| crystal | space group | case | method | remark | result | observed |
|---|---|---|---|---|---|---|
| Cd2HgSeTe2 | #8 | - | r²SCAN | - | minimum optical phonon frequency ω_min at the Γ point (imaginary modes negative) 25.74 cm^-1 | - |
| CaHf2Ir2 | I4/mmm | - | MACE-MPA-0 (machine-learned potential) | - | cell volume per atom 22 Å³/atom | - |
| ZrCuGa | #216 | - | PET-OMat-S (machine-learned potential) | - | cell volume per atom 18 Å³/atom | - |
| tantalum pentoxide (Ta2O5) | #59 | ε_[010] = +3%, uniaxial | r²SCAN | - | minimum optical phonon frequency ω_min at the Γ point (imaginary modes negative) 15.89 cm^-1; mean phonon thermal conductivity κph at a temperature of 300 K 10.10 W m-1 K-1; average κL at 300 K (isotopically pure) 10.11 W m-1 K-1 | Ta2O5 (phase not stated): thermal conductivity 0.12 W/(m K) (cross-plane, 0.5-2.0 um sputtered film on silicon) |
| BaAg2Br8 | #97 | - | SOGGA | - | cell volume per atom 31 Å³/atom | - |
| NiSi2 | Fm-3m | +3% uniaxial strain along [110] | r²SCAN | - | minimum optical phonon frequency ω_min at the Γ point (imaginary modes negative) 297.4 cm^-1; λep 0.285; conduction-electron mean free path at 300 K 13.87 nm | - |
| ordered In0.5Al0.5N | #156 | (11-20) plane strained biaxially by +0.5% | GGA-PBEsol | - | E_strain 0.610 meV per atom; mean biaxial stress (tension positive) 1.569 GPa | - |
| BaSrAgBi | #216 | (111) plane strained biaxially by +4.5% | HSE | - | minimum optical phonon frequency ω_min at the Γ point (imaginary modes negative) 40.09 cm^-1 | - |
| Y2Cu3Si | R-3m | - | PET-OMat-S (machine-learned potential) | - | bulk modulus B0 90 GPa | - |
| Na2YScSeS3 | #6 | - | r2SCAN+D3(BJ) | doubtful | CBM effective mass 0.67 m₀ | - |
| CaLu2AlO | #123 | - | SevenNet-0 (machine-learned potential) | - | minimum optical phonon frequency ω_min at the Γ point (imaginary modes negative) 69.84 cm^-1 | - |
| In4SnO8 | C2/m | -2.4% uniaxial strain along [001], other dimensions held | r²SCAN | - | minimum optical phonon frequency ω_min at the Γ point (imaginary modes negative) 62.31 cm^-1; ε∞ (isotropic average) 4.004; direction-averaged n(0) 2.001 | - |
| AlB5N6 | P3m1 | at 10 GPa | PET-OMat-S (machine-learned potential) | - | cell volume per atom 7 Å³/atom | - |
| WRe2O8 | #164 | - | rVV10 | - | formation energy per atom -1.7 eV/atom | - |
| InNbS4 | #13 | - | r2SCAN+D3(BJ)-ATM | - | direction-averaged hole mass mh (harmonic mean) 0.540 m₀; highest phonon frequency at q = 0 for the cell used in the calculation 405.0 cm^-1 | - |
| alpha-silver gallium oxide | - | ε_[1-100] = -1.5%, uniaxial | GGA-PBEsol | - | cell length c 18.59 Å; theoretical density 7.344 g/cm3; average nearest-neighbour interatomic distance 2.006 Å; shortest Ga–neighbor distance in the first coordination shell 1.979 Å; distance from gallium to the furthest atom in its first coordination sphere 2.000 Å; mean transverse normal strain 0.357 % | unstrained AgGaO2 (3-layer polytype, R-3m): a = 2.989, c = 18.534 Å (powder) |
| Mg2BeBN3 | P63/mmc | - | mTASK | - | direction-averaged hole mass mh (harmonic mean) 0.927 m₀ | - |
| Sn4Se3S5 | Cm | - | rVV10 | - | G_VRH 19.16 GPa; E_VRH 48.68 GPa; Voigt-Reuss-Hill Poisson ratio ν_VRH 0.271; direction-averaged hole mass mh (harmonic mean) 0.745 m₀ | - |
| LaYInAl | F-43m | on the lattice of LaYInZn | SCAN+rVV10 | - | N(E) within ~0.2 eV of EF 0.423 states/eV per atom; mean Fermi speed 5.270 10⁵ m/s | - |
| NaRb2TlCl6 | #148 | - | r²SCAN | - | CBM effective mass 0.61 m₀ | - |
| ordered KSe0.25S0.75 | #156 | - | GGA-PBEsol | - | polycrystalline longitudinal elastic wave velocity vl 3.685 km/s; polycrystalline transverse sound velocity 2.117 km/s; Debye temperature from elastic constants 225.1 K | - |
| CdBePH | #156 | - | DFT-LDA | - | cell volume per atom 12 Å³/atom | - |
| Ba2LaTaO6 | C2/m | - | DFT-LDA | - | formation energy per atom -3.5 eV/atom | - |
| Ba2HgAuAs2 | #187 | - | SevenNet-0 (machine-learned potential) | - | formation energy per atom -0.9 eV/atom | - |
| EuFeCoP2 | #119 | - | GGA-PBEsol | without LO-TO splitting | ω_max(Γ) 418 cm^-1 | - |
| NbCoNiAl | F-43m | at 4.5 GPa | GGA-PBEsol | - | theoretical energy band gap 0.0 eV | - |
| FeCo3Ga4 | P4/mmm | - | HISS | doubtful | magnetic moment per atom 0.9 μB per atom | - |
| Co2HfGa | #123 | (001) plane strained biaxially by -3% | r2SCAN-L | - | N(E) within ~0.2 eV of EF 0.499 states/eV per atom; mean Fermi speed 3.731 10⁵ m/s; E_strain 19.49 meV per atom; mean biaxial stress (tension positive) -8.189 GPa | - |
| Cd2Pb2SeTe3 | #160 | - | HSE | - | formation energy per atom -0.5 eV/atom | - |
| IrRhPt4Al4 | #12 | - | r²SCAN | - | average distance between Rh and its 6 nearest neighbours 2.540 Å; average distance between Ir and its 6 nearest neighbours 2.543 Å | - |
| Al4PAs2Sb | #160 | - | GFN1-xTB (tight binding) | - | cell volume per atom 22 Å³/atom | - |
| MnGa | #63 | - | PBEsol+SOC | - | N(E) within ~0.2 eV of EF 0.719 states/eV per atom; maximum atom-resolved spin moment 2.953 Bohr magnetons; max. abs. orbital moment on a single atom 0.012 Bohr magnetons | - |